Simulation summary

* SnGaRh2Ba (space group No. 107): r²SCAN electric field gradient (EFG) Vzz at barium nuclei -15.5 ×10²¹ V/m², EFG asymmetry parameter η at the Ba site 0.00, magnitude of e²qQ/h at the Ba site 88.3 MHz, max. NQR freq. (Ba) 44.1 MHz, electric field gradient (EFG) Vzz at rhodium nuclei 1.25 ×10²¹ V/m², EFG asymmetry parameter η at the Rh site 0.22
* TeO3 (space group No. 12): r2SCAN+rVV10 per-atom electron population of the occupied Te(5s) states 0.8, band center ε_5s − E_VBM of occupied Te states -9.48 eV, per-atom electron population of the occupied Te(5p) states 1.3, band center ε_5p − E_VBM of occupied Te states -4.95 eV, per-atom electron population of the occupied O(2p) states 4.9, band center ε_2p − E_VBM of occupied O states -2.03 eV
* ReCa2Na3O6 (space group No. 12): HSE calculated minimum vertical gap between the valence and conduction bands 1.84 eV
* La2PdAl2 (space group C2/m): r²SCAN ρλ along the worst axis 32.2 ×10⁻¹⁶ Ω m²
* Pt2MgYGe2 (space group No. 164): r²SCAN total DOS at the Fermi energy calculated with SOC 0.39 per eV per atom
* ZnPt2NiSc4 (space group No. 166): r²SCAN dNN(Sc–Ni) 2.75 Å, dNN(Sc–Pt) 2.78 Å, dNN(Sc–Zn) 2.85 Å
* HfCl4 (space group No. 15): r2SCAN + SOC energy separation of the spin-split valence bands 0.00 meV, valence-band spin-splitting coefficient α 0.00 eV Å, SOC-induced conduction-band spin splitting 0.00 meV, k-linear conduction-band spin-splitting coefficient 0.00 eV Å
* MgPdAg (space group Cm): r²SCAN real dielectric function ε1(633 nm) -9.2, imaginary part of the relative permittivity at 633 nm 9.8
* FeLiRbBr4 (space group No. 82): r2SCAN+U+rVV10 magnitude of e²qQ/h at the Br site 117 MHz, max. NQR freq. (Br) 58.3 MHz
* Ti2SiAs3 (space group P-4m2): r²SCAN interband part of Im ε(ω) at a photon energy of 3 eV 23, interband part of Im ε(ω) at a photon energy of 5 eV 14
* CrLiNa2F6 (space group No. 14): r2SCAN+U per-atom electron population of the occupied Cr(3d) states 3.9, band center ε_3d − E_VBM of occupied Cr states -2.10 eV, per-atom electron population of the occupied F(2p) states 5.7, band center ε_2p − E_VBM of occupied F states -3.58 eV
* RbHSeO4 (space group No. 19): r²SCAN mean atomic volume 16 Å³ per atom; vs observed: RbHSeO4 (P1): volume = 16.14 Å³/atom (diffraction)
* In2AuIr2La5 (space group No. 127): r²SCAN R at λ = 450 nm 48 %, R at λ = 550 nm 50 %, R at λ = 633 nm 54 %, R at λ = 650 nm 55 %
* Mn2CaSi2 (space group No. 139): r²SCAN K0 71 GPa
* AlMgYSe4 (space group No. 74): HSE calculated energy gap 1.4 eV
* NpBr3F (space group No. 46): HSE calculated minimum vertical gap between the valence and conduction bands 2.50 eV
* Pd3SbO8 (space group R-3m): r²SCAN total spin magnetic moment with spin-orbit coupling 0.70 μB per formula unit
* CaRh2B2 (space group Fddd): r²SCAN real dielectric function ε1(633 nm) 10, imaginary part of the relative permittivity at 633 nm 18
* RhFe4Zr5 (space group No. 123): r²SCAN per-atom electron population of the occupied Zr(4d) states 3.1, occupied Zr 4d band center relative to the Fermi level -2.21 eV, per-atom electron population of the occupied Fe(3d) states 6.8, occupied Fe 3d band center relative to the Fermi level -1.81 eV, per-atom electron population of the occupied Rh(4d) states 8.3, occupied Rh 4d band center relative to the Fermi level -3.16 eV
* SnAu2Mg8 (space group No. 8): r²SCAN formation energy from the elements -0.3 eV per atom
* GaK2Cl4F (space group No. 123): r2SCAN+rVV10 average QTAIM charge of K 0.87 e, average QTAIM charge of Ga 1.86 e, average QTAIM charge of Cl -0.70 e, average QTAIM charge of F -0.80 e
* C21H15F2NO (space group No. 4): r2SCAN+rVV10 formation energy from the elements -0.1 eV per atom
* TlK3F4 (space group No. 38): r²SCAN average QTAIM charge of K 0.87 e, average QTAIM charge of Tl 0.81 e, average QTAIM charge of F -0.86 e
* MnMgTe2 (space group No. 160): r²SCAN θCW -268 K